Computed values

Ba$_{2}$Ni$_{4}$Sn$_{3}$Bi (space group P$\bar{4}$m2) | HSE06 | heat of formation -0.38 eV per atom
zirconium ditelluride (space group P6$_{3}$/mmc) | r²SCAN+D3(BJ) | heat of formation -0.94 eV per atom; vs measured: ZrTe2 (P-3m1): formation enthalpy -294.1 kJ/mol (powder, 298.15 K, fluorine combustion calorimetry)
Zr$_{3}$Hf$_{3}$GeSi$_{2}$ (space group P$\bar{6}$2m) | PET-OMat-S (machine-learned potential) | heat of formation -0.68 eV per atom
CTe2 (space group P42/mnm) | r²SCAN+D3(BJ) | heat of formation 1.14 eV per atom
Pt$_{3}$Se$_{4}$ (space group C2/m) | HSE06 | heat of formation -0.25 eV per atom
Ir$_{3}$Rh$_{3}$Pt$_{2}$Al$_{8}$ (space group Fmm2), ordering with Fmm2 symmetry, 43% of pairs unlike | r²SCAN+SOC (remark: doubtful: it includes the strain energy of another functional's geometry) | heat of formation -1.04 eV per atom
GaB$_{3}$NP$_{3}$ (space group Pm) | BEEF-vdW | heat of formation -0.02 eV per atom
InAsS$_{3}$Se (space group P1) | PBEsol+D3 (remark: doubtful: it includes the strain energy of another functional's geometry) | heat of formation -0.23 eV per atom
V6NiP (space group P-3) | r2SCAN | heat of formation -0.42 eV per atom
SrMg$_{2}$PbTe$_{4}$ (space group P2/m) | HSE06 | heat of formation -1.06 eV per atom
C16H22Br6F2N2Sn (space group P-1) | rVV10 | heat of formation -0.38 eV per atom
HfTiMn$_{2}$Cu$_{8}$Ga$_{4}$ (space group I4/mmm) | PET-OMat-S (machine-learned potential) | heat of formation -0.14 eV per atom
Lu$_{2}$Ge$_{2}$Te$_{7}$ (space group C2/m) | PET-OMAD-S (machine-learned potential) | heat of formation -0.30 eV per atom
CdHgSeTe (space group P3m1) | PBEsol | heat of formation -0.30 eV per atom
Cu$_{2}$Au$_{3}$Sn (space group Cmmm) | BEEF-vdW | heat of formation 0.00 eV per atom
Ti$_{4}$C$_{2}$AsSe (space group P$\bar{6}$m2) | HSE06 | heat of formation -1.14 eV per atom